Simulation summary

crystal & space group & functional & Yb spin moment [Bohr magnetons] & lab value \\
\hline
YbAs (ytterbium monoarsenide) & Fm-3m, No. 225 & HSE06 & 0.96 & ordered moment 0.85 μB (for Yb) \\